Simulation summary

formula  symmetry  system  lab value  theory  remark  result
Pd2Au3In8  Cmmm  -  -  hybrid DFT (HSE06)  -  density of states within about 0.4 eV of the Fermi level 0.289 states/eV per atom
BiIn2GaS6 (0 1 0)  #11  5.7 Å film  -  hybrid DFT (HSE06)  -  ionization potential 6.62 eV
Pb3SnS4  #166  -  -  hybrid DFT (HSE06)  -  lattice constant a 4.193 Å; lattice constant c 41.09 Å; density 6.914 g/cm³; mean distance to the nearest neighbour 2.957 Å; shortest distance between two atoms 2.922 Å
Ta6Nb2CN3  #10  Vac_Ta^{0} center (site 1 of 3), 24-atom cell, from the pure elements  -  DFT (r2SCAN)  -  formation energy 4.14 eV
LiTbSe2  #166  -  -  hybrid DFT (HSE06)  -  largest spin moment on one atom 5.903 μB
NiCN2 (nickel cyanamide)  #63  -  -  DFT (LDA)  -  largest spin moment on one atom 0.976 μB
Cu7In  Fm-3m  Fe substituting for Cu (next to 10 Cu and 2 In), 1 in 28  -  hybrid DFT (HSE06)  doubtful  net spin moment of the cell 3.299 μB
SbTeBr  #156  -  -  vdW-DF3-opt1  -  theoretical band gap 0.77 eV
ordered Cd0.5Hg0.5S0.25Se0.75  #6  Br_S center, 1 in 4  -  PET-OMAD-S (machine-learned potential)  -  substitution energy -0.24 eV
Li2YScSe4  #10  Hf_Sc center, 1 in 4  -  hybrid DFT (HSE06)  -  theoretical widest gap near the Fermi level 2.015 eV; theoretical gap between filled and empty levels 0.000 eV
Sr2MgS3 (10-10)  #164  7.0 Å film  -  DFT-PBEsol  -  theoretical band gap 2.03 eV
Ru5Pt4  I4/mmm  (001) surface, 7.6 Å film  -  DFT-PBEsol  doubtful  density of states within about 0.2 eV of the Fermi level 1.146 states/eV per atom
N2S3Cl2 (chlorothiodithiazyl chloride)  #4  isolated sheet, 3 layers  -  HSE03  doubtful  ionization potential 6.31 eV
In2Ga3PSb4  R3m  (11-20) surface, 4.3 Å film  -  hybrid DFT (HSE06)  -  ionization potential 5.37 eV
La2BiTe  #141  La_i^{0} center, 32-atom cell, from the pure elements  -  SevenNet-0 (machine-learned potential)  -  formation energy 2.67 eV
Hf2TiGeO8  #65  Si_Ge center, 1 in 4  -  DFT (r2SCAN)  -  theoretical widest gap near the Fermi level 2.196 eV; theoretical gap between filled and empty levels 2.196 eV
VW8 (1 1 0)  #139  6.6 Å film  -  DFT (r2SCAN)  -  density of states within about 0.2 eV of the Fermi level 0.847 states/eV per atom
CsRbCuAuCl6  I-4m2  -  -  DFT (r2SCAN)  -  energy of mixing from Cs2CuAuCl6 and Rb2CuAuCl6 in the I4/mmm structure 1.526 meV/atom
LaHCl2  #160  Cu_i^{0} center, 28-atom cell  -  r2SCAN+D3(BJ)  -  net spin moment of the cell 1 μB; largest spin moment on one atom 0.117 μB
HgZn2Te3  #9  As_Te center (site 2 of 3), 16.7% As  -  DFT (r2SCAN)  -  lattice constant a 7.530 Å; lattice constant b 13.10 Å; lattice constant c 7.554 Å; mean distance from the doped site to its 4 nearest neighbours 2.457 Å; change in volume per atom -4.360 %
MgAl2O4 (magnesium aluminium oxide)  #141  Sb_Al center, 1 in 8  -  DFT (r2SCAN)  -  substitution energy 8.07 eV
SrCa2MgAu4 (10-10)  #166  7.2 Å film  -  DFT (r2SCAN)  -  mean distance to the nearest neighbour 2.886 Å; distance between the film's outermost nuclei 6.784 Å; shortest distance between two atoms 2.686 Å
YRuGa  #187  Ga_Y^{0} center, 36-atom cell  -  DFT (r2SCAN)  -  density of states within about 0.4 eV of the Fermi level 0.597 states/eV per atom
GaBNP  Pmc21  Al substituting for B, 1 in 8  -  TM  doubtful: the cell isn't fully relaxed  substitution energy -0.79 eV
tetragonal diruthenium trisilicide  -  -  volume = 13.47 Å³/atom (diffraction)  DFT-PBEsol  -  volume 13.6 Å³ per atom
CaSc2Pt3  #123  Y_Ca center, 1 in 4  -  DFT (r2SCAN)  -  substitution energy -0.52 eV
Ni5ZnAl2  #65  Vac_Zn^{0} center, 32-atom cell, from the pure elements  -  PET-OMat-S (machine-learned potential)  -  formation energy 1.90 eV
MoCr  Pm-3m  -  -  DFT-PBEsol  -  theoretical band gap 0.00 eV
IrCu (1 0 0)  #12  4.3 Å film  -  DFT (r2SCAN)  -  work function 5.18 eV
Ba2SrO3  Fddd  N substituting for O (site 1 of 2), 1 in 12  -  DFT-PBEsol  -  substitution energy 5.29 eV
ordered BaIrSn0.5Si0.5  #99  Sb_Sn center, 1 in 4  -  OFR2  -  density of states within about 0.4 eV of the Fermi level 0.589 states/eV per atom
In2Ga5P6As  #1  Vac_Ga^{0} center (site 1 of 5), 42-atom cell, from the pure elements  -  r2SCAN+rVV10  doubtful  formation energy 4.53 eV